Compound; Space group; System; Method; Remark; Result; experiment
Zr3Nb3SnSb; R3; -; LDA; -; calculated band gap 0.00 eV; -
RuCoAl2; P4/mmm; lattice parameters set to RuRhAl2 values; r2SCAN+rVV10; -; net magnetic moment μ 0.09 μB per atom; -
indium phosphide (InP); -; under uniaxial strain of +2% in the [111] direction; PBEsol; -; "m_h* (harmonic average over directions) 0.101 mₑ; strain energy 3.334 meV/atom; uniaxial normal stress (compression negative) 2.133 GPa"; unstrained InP (F-43m): hole mass = 0.56 m_e (300 K)
Ca3TiO5; I4/mcm; -; PBEsol; -; ΔE_f -2.99 eV atom⁻¹; -
Sr3LaVO6; C2/c; -; PBE+U; -; maximum atom-resolved spin moment 1.830 μ_B; -
selenium monosulfide (SeS); C2; ordered, space group C2, 100% unlike pairs; PBEsol+D3; -; average volume per atom 21.8 A^3/atom; -
galena (PbS); Fm-3m; +0.5% biaxial strain in the (001) plane; PBE; -; "strain energy 0.554 meV/atom; average in-plane normal stress (+ tensile, − compressive) 0.665 GPa"; -
beta-Si3N4; P63/m; +1.5% uniaxial strain along [0001]; PET-OMAD-S+D3(BJ) (machine-learned potential); without LO-TO splitting; ω_max(Γ) 1027 cm⁻¹; unstrained Si3N4 (beta, P63/m): highest zone-centre phonon = 1045 cm⁻¹ (ceramic, 300 K, micro-Raman)
silicon disulfide (SiS2); P4_2/nmc; -; LDA; -; calculated band gap 1.33 eV; -
Mg3Ir; P6_3/mmc; -; PET-MAD-S 1.6 (machine-learned potential); -; ΔE_f -0.34 eV atom⁻¹; -
H12CuSnN2O6; P-1; -; rev-vdW-DF2; doubtful; m_h* (harmonic average over directions) 3.187 mₑ; -
Ta2NbVO10; Pm; -; r2SCAN; doubtful; conduction-band effective mass 1.98 mₑ; -
NiCrO4; Cmcm; +1% uniaxial strain along [100]; r2SCAN; -; net magnetic moment μ 0.33 μB per atom; -
Sb2Se2Te; R3m; -; PBE+D3(BJ); -; ΔE_f -0.23 eV atom⁻¹; -
hexagonal close-packed magnesium; -; -; r2SCAN; -; average volume per atom 22.4 A^3/atom; volume = 23.79 Å³/atom (diffraction)
gallium(II) sulfide (GaS); R-3m; under biaxial strain of +2.4% in the (0001) plane; PBE+D3(BJ); -; "lattice parameter a 3.703 angstrom; cell parameter along the c axis 22.75 angstrom; crystal density 3.753 g/cm³; avg. NN distance r_NN 2.382 angstrom; distance from gallium to the closest atom in its first coordination shell 2.382 angstrom; longest Ga–X distance (X = first-shell neighbor) 2.450 angstrom"; "unstrained GaS (3-layer polytype, R-3m): a = 3.605, c = 23.45 Å (powder X-ray diffraction); unstrained GaS (hexagonal (lamellar), P63/mmc): density = 3.86 g/cm³"